First-principles data

DFT-HSE06 gives CuIrRu (P4/nmm, no. 129) a calculated band gap of 0.00 eV.
DFT-HSE06 gives Al3Fe2Ga (C2, no. 5) (biaxially strained by +1% in the (001) plane, cell otherwise fixed) a calculated band gap of 0.69 eV.
DFT-PBEsol predicts that Al9HfNbW (Fmm2, no. 42) has a bulk modulus B of 133 GPa.
DFT-HSE06 gives La2Ge2Se (R-3m) a heat of formation of -1.36 eV per atom.
DFT-r2SCAN predicts that NiPtSr (Imma, no. 74) has a DOS within ~0.2 eV of E_F of 0.771 states/eV per atom.
r²SCAN+SOC gives AlInMgTe4 (I-4, no. 82) (+2% strain applied along the [100] axis) a cell volume per atom of 34.6 Å3/atom.
BLYP predicts that titanium ditelluride (TiTe2) (Fd-3m, no. 227) has a DOS within ~0.4 eV of E_F of 0.639 states/eV per atom.
BLYP gives Ca2ScIO6 (R3) (remark: doubtful: it includes the strain energy of another functional's geometry) a heat of formation of -2.22 eV per atom.
HSE12s gives WP (P-6m2) a DOS within ~0.4 eV of E_F of 0.322 states/eV per atom.
PET-MAD-S 1.6 (machine-learned potential) predicts that Ag3Y2 (I4/mmm, no. 139) has a cell volume per atom of 22.4 Å3/atom.
AM05 gives MgPbSSe (P-4m2, no. 115) a heat of formation of -0.73 eV per atom.
rev-vdW-DF2 gives L12 GeNi3 (Pm-3m, no. 221) a cell volume per atom of 11.4 Å3/atom.
PET-OMAD-S (machine-learned potential) predicts that AlGaIn3P5 (Imm2, no. 44) has a lowest optical phonon frequency at Γ (imaginary shown as negative) of 53.46 cm^-1, a mean κ_lat (T = 300 K) of 27.43 W m⁻¹ K⁻¹ and a mean phonon thermal conductivity κ_ph at room temperature, excluding phonon-isotope scattering of 27.68 W m⁻¹ K⁻¹.
SevenNet-0 (machine-learned potential) gives Pb2Se2SnTe (P-3m1, no. 164) (biaxially strained by +4.5% in the (10-10) plane, cell otherwise fixed) a lowest optical phonon frequency at Γ (imaginary shown as negative) of -64.95 cm^-1.
DFT-r2SCAN gives C2N2TaTi3 (P3m1, no. 156) a resistivity ρ at 300 K of 29.7 μΩ·cm.
DFT-PBEsol predicts that Cl6CsInKLi (P3m1, no. 156) has an orientationally averaged effective hole mass (harmonic average) of 1.711 m_e.
HSEsol gives GaNi4Ti (Cmmm, no. 65) (at the lattice parameters of ScNi4Ga) a calculated band gap of 0.00 eV.
DFT-r2SCAN predicts that AgCu (P6/mmm, no. 191) has a DOS within ~0.2 eV of E_F of 0.299 states/eV per atom.
DFT-PBEsol predicts that FeKO6Pb2 (R3, no. 146) (remark: not the ground state) has a lowest optical phonon frequency at Γ (imaginary shown as negative) of 78.43 cm^-1.
DFT-PBEsol gives Al4AsPSb2 (P3m1, no. 156) a lowest optical phonon frequency at Γ (imaginary shown as negative) of 39.29 cm^-1, a mean κ_lat (T = 300 K) of 19.22 W m⁻¹ K⁻¹, an in-plane (⊥ c) lattice thermal conductivity at room temperature of 22.57 W m⁻¹ K⁻¹, a c-axis κ_lat at room temperature of 12.52 W m⁻¹ K⁻¹ and a mean phonon thermal conductivity κ_ph at room temperature, excluding phonon-isotope scattering of 19.39 W m⁻¹ K⁻¹.
PBEsol+D3(BJ)-ATM predicts that Cd4SSe2Te (P-4m2, no. 115) (pressurized to 6 GPa) (remark: without LO-TO splitting) has a highest phonon wavenumber at q = 0 (without LO–TO splitting) of 315 cm^-1.
HISS gives HfMo4 (R-3m, no. 166) a cell volume per atom of 16.3 Å3/atom.
GW (G0W0 from HSE06) gives AgCuMgSnTe4 (I-4, no. 82) a calculated band gap of 0.89 eV.
DFT (LDA) gives zinc-blende beryllium selenide (biaxially strained by +1% in the (001) plane, cell otherwise fixed) (remark: without LO-TO splitting) a highest phonon wavenumber at q = 0 (without LO–TO splitting) of 508 cm^-1. Experimentally, BeSe (F-43m) has a highest zone-centre phonon of 501 cm⁻¹ (film, Raman scattering).